Simulation summary

triclinic Ge3Se2S4 in P-1, No. 2 / PET-OMAD-S+D3(BJ) (machine-learned potential) (remark: without LO-TO splitting) / highest Γ-point phonon frequency: 368 cm^-1
trigonal NbTa2K3O9 in P-3m1, No. 164 / SevenNet-l3i5 (machine-learned potential) / Hill-averaged shear modulus G_H: 109.8 GPa / VRH Young's modulus: 274.1 GPa / elastic tensor component C11: 319.5 GPa / elastic tensor component C12: 99.07 GPa / elastic tensor component C13: 125.2 GPa / elastic tensor component C33: 293.4 GPa
monoclinic GeSiN2O in P21, No. 4, +0.75% biaxial strain in the (100) plane / DFT-PBE (remark: doubtful) / harmonic mean of the directional hole effective masses: 7.661 m_0
monoclinic scandium niobate in P21, No. 4 / DFT-PBE / volume: 11.2 Å³/atom
monoclinic ordered GaP0.5As0.5 in Cm, No. 8, +2.4% biaxial strain in the (010) plane / DFT-PBEsol / longest P bond length in the first coordination shell: 2.423 Å / (010) out-of-plane strain: -1.077 %
orthorhombic ordered Sn0.25Si0.75 in Fmm2, No. 42 / DFT-r2SCAN / calculated direct band gap: 0.484 eV
trigonal Bi2Mg2Ca in P-3m1, No. 164 / DFT-r2SCAN / Hill-averaged shear modulus G_H: 26.20 GPa / VRH Young's modulus: 64.21 GPa / elastic tensor component C11: 76.94 GPa / elastic tensor component C12: 25.75 GPa / elastic tensor component C13: 19.63 GPa
tetragonal SrSbP in P4/nmm, No. 129 / DFT-PBEsol (remark: doubtful: the k-mesh, or the interpolation on it, may be too coarse) / DOS within ~0.2 eV of E_F: 0.093 states/eV per atom
rhombohedral Al10CoMo in R-3, No. 148 / DFT (LDA) / DOS within ~0.4 eV of E_F: 0.486 states/eV per atom
Fe in Im-3m, spins alternating (110) planes / DFT (LDA) (remark: doubtful: the cells may differ in a second way, such as a distortion that only some of them made, so their differences needn't come from the stated change) / volume: 9.6 Å³/atom; vs expt.: Fe (Im-3m): volume 11.73 Å³/atom (diffraction)
monoclinic Ag5LaBa2S6 in C2/m, No. 12 / DFT-PBEsol / harmonic mean of the directional hole effective masses: 0.729 m_0
orthorhombic Ti2NbZrSi4 in Pmm2, No. 25, at 10 GPa / DFT-PBEsol / longest Nb bond length in the first coordination shell: 2.824 Å / volume strain ε_V: -6.217 %